Compound & Symmetry & System & measured & Functional & Remark & Result \\
\hline
ordered Cd₀.₈Hg₀.₂S & #160 & - & - & PET-OMat-S (machine-learned potential) & - & Voigt–Reuss–Hill shear modulus 17.75 GPa; VRH Young's modulus 47.87 GPa; second-order elastic constant C11 82.22 GPa; second-order elastic constant C12 40.60 GPa; second-order elastic constant C13 35.21 GPa; second-order elastic constant C33 86.78 GPa \\
Mg₄Cl₅F₃ & #215 & - & - & PBEsol & - & volume per atom 17 Å3/atom \\
simple cubic tin & - & - & Sn (tetragonal (white tin), I41/amd): Young's modulus = 53 GPa; Sn (tetragonal, I41/amd): shear modulus = 18.4 GPa, Poisson's ratio = 0.33 (298 K) & PET-OMAD-S (machine-learned potential) & - & Voigt–Reuss–Hill shear modulus 15.55 GPa; VRH Young's modulus 42.24 GPa; second-order elastic constant C11 120.5 GPa; second-order elastic constant C12 14.09 GPa; second-order elastic constant C44 4.51 GPa; Poisson's ratio (Voigt–Reuss–Hill average) 0.358 \\
KLaHfTiO6 & Pmm2 & - & - & PBEsol & - & volume per atom 13 Å3/atom \\
wurtzite magnesium oxide & #186 & - & MgO (Fm-3m): volume = 9.34 Å³/atom (diffraction) & r²SCAN & - & volume per atom 12 Å3/atom \\
6H-silicon carbide & #186 & under biaxial strain of +1.5% in the (0001) plane & unstrained SiC (6H, P63mc): electron mass = 0.61 m_e & PBEsol+D3(BJ) & - & electron band mass 0.43 m_e \\
WMoSe₂Te₂ & #187 & under biaxial strain of -2.25% in the (0001) plane & - & r2SCAN+D3(BJ) & - & volume per atom 22 Å3/atom \\
marcasite iron disulfide & #58 & +1.6% uniaxial deformation along [001] & - & PBE & - & minimum optical phonon frequency ω_min at the Γ point (imaginary modes negative) 214.5 1/cm \\
HfTiO4 & I41md & +1.5% biaxial strain in the (001) plane & - & PBEsol & - & volume per atom 12 Å3/atom \\
indium gallium aluminum oxide (InGaAl₂O₆) & #146 & - & - & PBEsol & - & ΔH_f -2.4 eV/atom \\
C14 TiFe₂ & - & +2% uniaxial deformation along [112̄0] & unstrained TiFe2 (P63/mmc): volume = 12.89 Å³/atom (diffraction) & EAM (force field) & - & volume per atom 13 Å3/atom \\
platinum nickel silicide (Pt₃NiSi₄) & #6 & - & - & PET-OMat-S (machine-learned potential) & - & bulk modulus B 170 GPa \\
bismuth tantalate & #31 & - & - & PBEsol & - & ΔH_f -2.1 eV/atom \\
Li₅VO₄F & #8 & - & - & PBE+U & - & largest on-site spin moment 0.970 Bohr magnetons \\
anhydrite (CaSO4) & Cmcm & -0.8% uniaxial strain along [100] & - & r²SCAN & - & maximum first-shell bond length around sulfur 1.475 Å; average lateral strain 0.097 % \\
Sn3HfF10 & Pmmm & at 12 GPa & - & PBE & - & lattice parameter a 3.655 Å; lattice parameter b 6.484 Å; unit-cell parameter c 7.351 Å; density 6.907 g cm⁻³; ⟨d_NN⟩ 2.264 Å; shortest center-to-vertex distance in the Hf coordination polyhedron 2.048 Å \\
strontium nickel molybdate & #225 & - & - & PBE & - & net spin moment 0.2 μB per atom \\
lanthanum lutetium oxide & #156 & - & LaLuO3 (Pnma): optical gap = 5.6 eV (at an unstated temperature, on a single crystal) & WC & - & calculated minimum vertical band gap 4.302 eV \\
Ag₃Bi₂SbS₆ & #164 & - & - & RPBE+D3 & - & direction-averaged hole mass m_h (harmonic mean) 0.293 m_e \\
Ge₂HfSnO₆ & #83 & - & - & PBE & doubtful: it includes the strain energy of another functional's geometry & ΔH_f -1.7 eV/atom \\
Re2Co4TlGa & R-3m & - & - & WC & not the ground state & density of states within about 0.2 eV of the Fermi energy 1.018 states/eV per atom; near-E_F spin polarization 3.97 %; largest on-site spin moment 1.101 Bohr magnetons \\
ordered Ga₀.₇₅Al₀.₂₅N & #215 & under biaxial strain of +1.6% in the (001) plane & - & GFN1-xTB (tight binding) & - & minimum optical phonon frequency ω_min at the Γ point (imaginary modes negative) 119.5 1/cm \\
strontium aluminum zirconium oxide (SrAl₂ZrO₆) & #123 & under an applied pressure of 6 GPa & - & PBE & - & direction-averaged hole mass m_h (harmonic mean) 0.757 m_e \\
SbAlNP & #156 & in the GaAlNP lattice & - & HSEsol & - & calculated band gap E_g 0.0 eV \\
InGa₃Se₃S & #156 & +2% biaxial strain in (0001), no Poisson relaxation & - & PBE+D3(BJ) & - & minimum optical phonon frequency ω_min at the Γ point (imaginary modes negative) 18.33 1/cm \\
body-centered cubic niobium & - & - & - & r²SCAN & - & density of states within about 0.2 eV of the Fermi energy 1.444 states/eV per atom; ⟨v_F⟩ 5.859 10⁵ m/s \\
WC-type molybdenum mononitride & #187 & - & a = 2.87, c = 2.81 Å (Bh); MoN (hexagonal): density = 9.18 g/cm³ (theoretical (full) density) & r²SCAN & - & lattice parameter a 2.862 Å; unit-cell parameter c 2.841 Å; density 9.063 g cm⁻³; ⟨d_NN⟩ 2.179 Å; shortest center-to-vertex distance in the N coordination polyhedron 2.179 Å; maximum first-shell bond length around nitrogen 2.179 Å \\
ordered W₀.₅Mo₀.₅S₂ & #9 & - & W0.5Mo0.5S2 (alloy, P63/mmc): band gap = 1.4 eV (photoluminescence at ambient conditions) & GFN1-xTB (tight binding) & doubtful: it relaxed to a cell whose proportions differ from the given one's by over 8% & calculated band gap E_g 1.4 eV \\
CdCl2 & Pnnm & - & - & PET-OMAD-S (machine-learned potential) & - & bulk modulus B 35 GPa \\
L10 AuAg & #123 & under biaxial strain of -0.5% in the (100) plane & - & PBE & - & unit-cell parameter c 4.190 Å; density 14.27 g cm⁻³; ⟨d_NN⟩ 2.896 Å; shortest center-to-vertex distance in the Ag coordination polyhedron 2.896 Å; maximum first-shell bond length around silver 2.936 Å; out-of-plane strain normal to (100) 0.466 % \\
CsCdF₂I & #47 & under biaxial strain of +1% in the (001) plane & - & PBE & - & electron band mass 0.37 m_e \\
sodium copper titanium nitride (NaCuTiN₂) & #115 & - & - & PBE & - & electron band mass 0.86 m_e \\